Calculated properties

With PBEsol, we obtain for Ag3Au3Sn2 [R3m, #160] a DOS near E_F (about ±0.2 eV) of 0.241 states/eV per atom. Calculations on SrMg2Au2Sn2 [R-3m, #166] with HSE06 yield a DOS near E_F (about ±0.2 eV) of 0.189 states/eV per atom. With SG4, we obtain for In2SnN [P6_3/mmc, #194] a DOS near E_F (about ±0.2 eV) of 0.456 states/eV per atom. Calculations on Fe6Co [R-3m, #166] (at 4.5 GPa) with PBEsol yield a DOS near E_F (about ±0.2 eV) of 0.862 states/eV per atom, a spin polarisation near the Fermi level of 34.20 %, a largest on-site spin moment of 2.401 μB, a MCA energy (positive for easy-axis anisotropy) of 0.004 meV per atom, a uniaxial magnetocrystalline anisotropy constant K_u (positive for easy axis) of 0.062 MJ/m³ and a μ_orb of the most magnetic element of 0.045 μB. With OFR2, we obtain for Au [R-3m, #166] a DOS near E_F (about ±0.2 eV) of 0.287 states/eV per atom and an average electron speed at the Fermi level of 12.95 10⁵ m/s. Calculations on TiNb3CN3 [P3m1] with r²SCAN+rVV10 yield a DOS near E_F (about ±0.2 eV) of 0.421 states/eV per atom. Calculations on Rh7Ge [Pmm2, #25] (on the lattice of Co7Ge) with MS1 yield a DOS near E_F (about ±0.2 eV) of 0.776 states/eV per atom. Calculations on LuCuSb2 [P4/nmm, #129] with SG4 yield a DOS near E_F (about ±0.2 eV) of 0.305 states/eV per atom. Calculations on RuCo6Ni [P4/mmm] with AM05 yield a DOS near E_F (about ±0.2 eV) of 1.560 states/eV per atom, a spin polarisation near the Fermi level of -24.52 % and a largest on-site spin moment of 1.655 μB. Calculations on SrAuAs [P-6m2, #187] (at 1.5 GPa) with r²SCAN+D4 yield a DOS near E_F (about ±0.2 eV) of 0.054 states/eV per atom. With LDA, we obtain for Ta2VWC3 [Cm, #8] a DOS near E_F (about ±0.2 eV) of 0.352 states/eV per atom. With r²SCAN, we obtain for VCoSi [P-62m, #189] a DOS near E_F (about ±0.2 eV) of 0.751 states/eV per atom, a spin polarisation near the Fermi level of 15.79 % and a largest on-site spin moment of 0.740 μB. Calculations on V2MoAl [P4_2/mmc, #131] with PBEsol yield a DOS near E_F (about ±0.2 eV) of 1.412 states/eV per atom. Calculations on Zr4AuHgC2 [P-6m2, #187] with WC yield a DOS near E_F (about ±0.2 eV) of 0.641 states/eV per atom. Calculations on Ta5Al2C3 [R-3m, #166] (on the lattice of Ta5Ga2C3) with r²SCAN yield a DOS near E_F (about ±0.2 eV) of 0.200 states/eV per atom. With r²SCAN, we obtain for Ba2Pt [R-3m, #166] a DOS near E_F (about ±0.2 eV) of 0.520 states/eV per atom and an average electron speed at the Fermi level of 4.602 10⁵ m/s. With r²SCAN+SOC, we obtain for W2Ru3Ni [Cm, #8] (-2.4% biaxial strain in the (100) plane) a DOS near E_F (about ±0.2 eV) of 0.951 states/eV per atom. Calculations on HfTa2C [Cmmm] with HSE03 yield a DOS near E_F (about ±0.2 eV) of 0.427 states/eV per atom and an average electron speed at the Fermi level of 5.003 10⁵ m/s. With rMS-RPBEl, we obtain for NiAg5In4 [C2/m, #12] (+1.2% biaxial strain in the (001) plane) a DOS near E_F (about ±0.2 eV) of 0.438 states/eV per atom. With mBEEF, we obtain for Ir2AgCu3Al2 [R3m, #160] (+1% biaxial strain in the (0001) plane) a DOS near E_F (about ±0.2 eV) of 0.416 states/eV per atom. With TPSS, we obtain for Ge6Si3C [R3m, #160] a DOS near E_F (about ±0.2 eV) of 0.056 states/eV per atom. Experimentally, unstrained Ni0.5Pt0.5 (alloy, Fm-3m) has an ordered moment of 0.28 μB (for Ni, magnetic diffuse neutron scattering). With PBEsol+SOC, we obtain for PtNi [Pmmn, #59] (+2% uniaxial strain along [001]) a DOS near E_F (about ±0.2 eV) of 1.616 states/eV per atom, a largest on-site spin moment of 0.668 μB and a magnitude of the largest atomic orbital magnetic moment of 0.064 μB. With PBEsol, we obtain for Co2TaSi2 [I4/mmm, #139] (-1.2% biaxial strain in the (100) plane) a DOS near E_F (about ±0.2 eV) of 0.486 states/eV per atom, an energy difference ΔE with respect to the unstrained lattice of 4.632 meV per atom and an average in-plane normal stress (+ tensile, − compressive) of -4.917 GPa. Calculations on BaCuAg2In [I4mm, #107] with optB88-vdW yield a DOS near E_F (about ±0.2 eV) of 0.475 states/eV per atom.